First-principles data

According to WC, the (110) facet of zinc blende AlSb (6.5 Å thick layer) has a work function of 5.0 eV. In the lab, it shows a work function of 4.86 eV ((110) face). At the r2SCAN meta-GGA level, the (100) facet of monoclinic Ru5Rh (No. 12) (19.6 Å thick layer) shows a work function of 5.2 eV. At the optB88-vdW level, a two-dimensional crystal of trigonal La2PI2 (No. 164) (N = 2 layers) shows a work function of 4.5 eV. At the DFT (PBEsol) level, a (001)-oriented slab of Mo (≈8 Å thick, Mo → W substitution at the outermost Mo sites) shows a work function of 4.3 eV. According to PBEsol+D3, the (010) facet of monoclinic MgCd3S4 (No. 11) (9.5 Å thick layer) has a work function of 4.9 eV. According to PBE+D3(BJ), the (11-20) facet of rhombohedral SiC3 (No. 160) (8.5 Å thick layer) has a work function of 4.8 eV. At the HSE06 hybrid DFT level, a two-dimensional crystal of Sn3Ge3H2 (outermost H replaced by Cl) (remark: doubtful: the step to a band edge, which was taken from another method's bands, may not hold here) shows a work function of 5.9 eV. According to DFT (PBEsol), Vac(Ta)^× in a sheet of LiTa2S4 (supercell of 28 atoms) (remark: doubtful) has a work function of 5.8 eV. According to DFT (PBE), a (101)-oriented slab of Al2Cu (~8 Å thick) has a work function of 4.4 eV. At the optB88-vdW level, a (110)-oriented slab of ScS (≈11 Å thick, Sc → In substitution at the outermost Sc sites) shows a work function of 3.6 eV. At the r2SCAN meta-GGA level, the (001) surface of Ni3Al4 (C2/m) (18.6 Å film) shows a work function of 4.8 eV. At the DFT-LDA level, the (001) surface of beta-ZrSi (Cmcm) (17.0 Å film) shows a work function of 3.8 eV.